r²SCAN run on trigonal Cs24Pr8BiSb15O48 [P3m1, trigonal] finished: volume = 23.4 Å^3/atom
r2SCAN+rVV10 run on rhombohedral La4Si2I [R-3m, rhombohedral], spin polarization neglected finished: volume = 34.9 Å^3/atom
HSE06 run on monoclinic Cu2HgIn2S5 [Cm, monoclinic] finished: volume = 22.4 Å^3/atom
optB86b-vdW run on monoclinic ScTiSe4 [P2/m, monoclinic] finished: volume = 22.7 Å^3/atom
r²SCAN run on Bi3AsSe3 [R3m] finished: volume = 29.7 Å^3/atom
r2SCAN+rVV10 run on monoclinic AuAl31Bi16Sb16 [C2, monoclinic] finished: volume = 30.5 Å^3/atom
r²SCAN run on monoclinic RuAsSe [P2_1/c, monoclinic] finished: volume = 17.7 Å^3/atom
r²SCAN run on triclinic Cu16NiGa15Se24S8 [P1, triclinic] finished: volume = 20.9 Å^3/atom
B3LYP run on cubic Mg31GaGe16 [I-43m, cubic] finished: volume = 22.0 Å^3/atom
r2SCAN+rVV10 run on Hg2CdTe2Se [Cmc21] finished: volume = 32.6 Å^3/atom
r2SCAN+rVV10 run on rhombohedral In2Te2S [R3m, rhombohedral] finished: volume = 31.1 Å^3/atom
r²SCAN run on HoTl3 [Pm-3m], no spin finished: volume = 26.1 Å^3/atom; vs measured: HoTl3 (Pm-3m): volume 25.40 Å³/atom (diffraction)
r2SCAN+rVV10 run on triclinic Ag4SnSe5 [P-1, triclinic] finished: volume = 24.1 Å^3/atom
r2SCAN+rVV10 run on triclinic Pb3(BO3)2 [P-1, triclinic] finished: volume = 14.3 Å^3/atom
r²SCAN run on monoclinic Hf5Sn2 [C2/m, monoclinic] finished: volume = 21.8 Å^3/atom
r²SCAN run on orthorhombic Ce3PuO8 [Cmmm, orthorhombic] finished: volume = 13.3 Å^3/atom
r2SCANh run on monoclinic GaAl15Si8Se8 [C2, monoclinic] finished: volume = 23.4 Å^3/atom
HSE06 run on tetragonal BaAg2O2 [I4_1/amd, tetragonal] finished: volume = 18.9 Å^3/atom
r2SCAN+rVV10 run on RbDyMgSe3 [Cmcm] finished: volume = 29.2 Å^3/atom
r²SCAN run on orthorhombic La2InN [Cmcm, orthorhombic] finished: volume = 24.4 Å^3/atom
r2SCAN0 run on Hf7Sn8OsF48 [I4/mmm] finished: volume = 20.9 Å^3/atom
r²SCAN run on cubic CaPd7 [Fm-3m, cubic] finished: volume = 15.8 Å^3/atom
r2SCAN+rVV10 run on Sc2Co [I4/mcm] finished: volume = 18.5 Å^3/atom; vs measured: volume 19.04 Å³/atom (diffraction)
r²SCAN run on Y2ScN3 [Immm] finished: volume = 13.6 Å^3/atom
r²SCAN run on monoclinic Ni3Ge4 [C2/m, monoclinic] finished: volume = 14.0 Å^3/atom
r2SCAN+rVV10 run on triclinic AgHg8Cd7Se8S8 [P1, triclinic] finished: volume = 26.7 Å^3/atom
r²SCAN run on orthorhombic Ca2Pd2Bi [Fdd2, orthorhombic] finished: volume = 23.9 Å^3/atom
r²SCAN run on orthorhombic Al10Ge2O19 [Cmc2_1, orthorhombic] finished: volume = 11.2 Å^3/atom
r²SCAN run on hexagonal Mg2InN [P6_3/mmc, hexagonal] finished: volume = 16.9 Å^3/atom
HSE06+D3 run on tetragonal CaBiSe2F [P4/nmm, tetragonal] finished: volume = 22.7 Å^3/atom
HSE06 run on LuBi(BO3)2 [R-3] finished: volume = 12.2 Å^3/atom
r2SCAN+rVV10 run on rhombohedral SmAg3Se3 [R-3, rhombohedral] finished: volume = 23.6 Å^3/atom